Formula  Symmetry  Functional  Remark  Result  experiment
TbNiSi3  Cmmm  r²SCAN  -  volume 16 Å³/atom  -
NaAlO2  Pbca  r²SCAN  -  volume 12 Å³/atom  -
TaOI2  Pmmn  r2SCAN+rVV10  -  density 6.97 g/cm³; energy above competing phases -15 meV/atom; cohesive energy 5.00 eV/atom  -
NaSmSe2  R3m  r2SCAN+rVV10  4f moments left out  net moment 0.0 μB/atom  -
Cs2RbCoCl6  Fm-3m  r2SCAN with spin-orbit coupling  -  spin splitting at the valence edge in r2SCAN 0.000 meV; Rashba coefficient of the valence edge in r2SCAN 0.00 eV Å; spin splitting at the conduction edge in r2SCAN 0.000 meV; Rashba coefficient of the conduction edge in r2SCAN 0.00 eV Å; valley splitting of the valence edge in r2SCAN 0.000 meV  -
NaIn2S3  P-3m1  r2SCAN+rVV10  -  ratio of the second-greatest to the greatest of the three principal plasma energies 1  -
LuYC2Br2  Cm  r2SCAN+rVV10  -  width of the clear window above the lowest plasmon 0.18 eV; width of the hyperbolic range of photon energy 2.18 eV; chroma C* 25; lightness L* 64; redness a* -4; yellowness b* 24  -
LiAlS2  Pna21  HSE06  -  theoretical least direct gap 5.38 eV  -
NaAlSiS4  I-4  r²SCAN  -  volume 24 Å³/atom  -
LiNbTe2  P-3m1  r²SCAN  -  density 6.11 g/cm³; energy above competing phases 123 meV/atom; cohesive energy 3.81 eV/atom; states at Fermi level 0.41 per eV per atom  -
Rb2TeI2Cl4  P-1  r2SCAN+rVV10  -  net moment 0.0 μB/atom  -
ThSe2Cl2  P-1  r2SCAN+rVV10  -  energy of formation -1.9 eV/atom  -
Mg2GeO4  Fd-3m  a calculation of effective masses (r2SCAN on HSE06's structure, without spin-orbit coupling)  -  mean hole mass in r2SCAN 2.55 mₑ; density-of-states mass of the electrons 0.35 mₑ; electron mass in the lightest direction 0.36 mₑ; electron mass in the heaviest direction 0.36 mₑ; electrons' distance to the next band at their edge 1.50 eV; density-of-states mass of the holes 8.22 mₑ  -
Sr2MgAl3  R-3m  r²SCAN  -  volume 25 Å³/atom  Sr2MgAl3 (P63/mmc): volume = 29.69 Å³/atom (293 K, diffraction)
Pd3H4  Pm-3m  r²SCAN  -  energy of formation 0.0 eV/atom  -
NaDyPb2  Fm-3m  r²SCAN  -  volume 28 Å³/atom  -
ScTcB2  I41md  r²SCAN  -  net moment 0.0 μB/atom  -
BaI2  P-62m  r²SCAN  -  theoretical band gap 3.5 eV  -
FrLaO2  R-3m  r²SCAN  without LO-TO splitting  top optical phonon 411 cm-1  -
CsGaCl4  I41/a  r2SCAN+rVV10  -  energy of formation -1.8 eV/atom  -
Ba2PbBrF5  P4mm  r2SCAN+rVV10  -  volume 20 Å³/atom  -
MgMnBr5  P1  r2SCAN+rVV10  -  density 4.11 g/cm³; energy above competing phases 66 meV/atom; cohesive energy 3.02 eV/atom  -
Li2AgAs  Cmcm  r2SCAN+rVV10  without LO-TO splitting  top optical phonon 392 cm-1  -
YAuC  P63/mmc  r²SCAN  -  volume 17 Å³/atom  -
Cu3Ga3Se4Br4  I222  r2SCAN+D4  -  density-of-states mass of the electrons 0.22 mₑ; electrons' least distance to the next band, among the states near their edge 1.21 eV; electron mass in the lightest direction 0.21 mₑ; electron mass in the heaviest direction 0.27 mₑ; electrons' distance to the next band at their edge 1.31 eV; density-of-states mass of the holes 2.33 mₑ  -
CaCu2Ge2  I4/mmm  r²SCAN  -  transmittance of daylight through a film 10 nm thick 42 %; contrast of the reflectance between polarisations at 800 nm 19 points; ratio of the second-greatest to the greatest of the three principal plasma energies 0.79  -
ScNiAs  F-43m  r2SCAN+rVV10  without LO-TO splitting  top optical phonon 272 cm-1  -
CaMg2As2  P-3m1  a calculation of effective masses (r2SCAN on HSE06's structure, without spin-orbit coupling)  -  hole mass in the lightest direction 0.19 mₑ; hole mass in the heaviest direction 1.03 mₑ; holes' distance to the next band at their edge 0.16 eV; electrons' least distance to the next band, among the states near their edge 1.10 eV; holes' least distance to the next band, among the states near their edge 0.08 eV  -
TaB2Se4  P3m1  r²SCAN  -  energy of formation -0.5 eV/atom  -
AgBr  P4/nmm  vdW-DF-cx  -  energy of formation -0.2 eV/atom  AgBr (Fm-3m): formation enthalpy = -100.37 kJ/mol (298 K)
2H-WS2  P63/mmc  optB86b-vdW  -  volume 18 Å³/atom  volume = 17.68 Å³/atom (diffraction)
Cu2ZnZrTe4  P-42m  r²SCAN  -  net moment 0.0 μB/atom  -